First-principles data

Crystal  Space group  System  Functional  Remark  Calculated band gap [eV]  experiment
LiCdInSe3  Cm  +2.4% biaxial strain in the (001) plane, other dimensions held  DFT (r2SCAN)  -  1.5  -
ZnPt2LaSi2  P-3m1, No. 164  -  DFT (r2SCAN)  -  0.0  -
MoPtAl2  P4/mmm  -3% biaxial strain in the (001) plane  hybrid DFT (HSE06)  -  0.0  -
FeNi4  I4/m  -  TM  -  0.0  -
La2SeSHF  P3m1, No. 156  periodic 1/1 multilayer  DD-RSH-CAM  -  3.1  -
BaAlGaSe4  Ama2  +3% uniaxial strain along [001], other dimensions held  hybrid DFT (HSE06)  -  3.4  -
NbLaO4  I41/a, No. 88  +1.6% biaxial strain in (001), no Poisson relaxation  hybrid DFT (HSE06)  -  5.8  unstrained NbLaO4 (monoclinic fergusonite, C2/c): band gap = 4.35 eV (powder, UV-vis diffuse reflectance)
InAg2NaCl6  R3, No. 146  (0001) biaxial strain, ε = -4.5%  r2SCAN+D3(BJ)  -  2.3  -
Al2Se3  R-3c  -  rSCAN  -  1.8  Al2Se3 (α): band gap = 3.1 eV
NbWC2  Pmm2, No. 25  -  r2SCAN-L  -  0.0  -
NiPtLa  Imma, No. 74  -  hybrid DFT (HSE06)  -  0.0  -
B5P3Sb2  R3m, No. 160  -  DFT (PBEsol)  -  0.0  -
WPt2Cu  P4/mmm  -  hybrid DFT (HSE06)  -  0.0  -
Ca3BAsO3  P63/mmc, No. 194  -  RS-DDH  -  3.5  -
Cu2NaPSe3S  Cm, No. 8  -  PBEsol+U  -  1.4  -
Zn3BeS4  P-43m, No. 215  -  DD-RSH-CAM  -  4.7  -
Ag2HgSnSTe3  Cm  at 2 GPa  hybrid DFT (HSE06)  -  0.6  -
cubic CdS  F-43m, No. 216  [110], [001] shear strain component = +3%  TASK  -  2.5  unstrained CdS (sphalerite, F-43m): band gap = 2.42 eV (298 K)
ordered Si0.5Sn0.5  R-3m, No. 166  -  optB86b-vdW  -  0.4  -
Mo3Se4Te2  P-3m1, No. 164  -  DFT (PBEsol)  -  0.0  -
TaVCN  P31m, No. 157  -  rev-vdW-DF2  -  0.0  -
Al2NbC2  R-3m, No. 166  -  hybrid DFT (HSE06)  -  0.0  -
ZrCs2Br5I  I4mm, No. 107  -  DD-RSH-CAM  -  4.7  -
ZnCd3STe3  R3m, No. 160  (11-20) biaxial strain, ε = -1.5%  hybrid DFT (HSE06)  -  1.2  -
Ni4Co  Immm, No. 71  -  HISS  doubtful: the cell isn't fully relaxed  0.0  -
ZnCu2I4  I-42m, No. 121  +2% strain along the [100] axis, no transverse cell relaxation  DD-RSH-CAM  -  4.2  ZnCu2I4 (I-42m): band gap = 3.1 eV (film, optical absorption)
MoNbZr2C3  R3m, No. 160  with the lattice vectors of Ta2NbMoC3  hybrid DFT (HSE06)  -  0.0  -
Rh2LaAsP  I4mm, No. 107  -  SCAN  -  0.0  -
PdRuO4  Cmmm, No. 65  -  PBEsol+DMFT  -  0.0  -
In6As5N  P31m  +0.5% biaxial strain in the (10-10) plane  DFT (PBEsol)  -  0.0  -
RhPd  P-6m2  on the lattice of PtPd  DFT (PBEsol)  -  0.0  -
InAg2Ca  I4/mmm, No. 139  -  GAM  -  0.0  -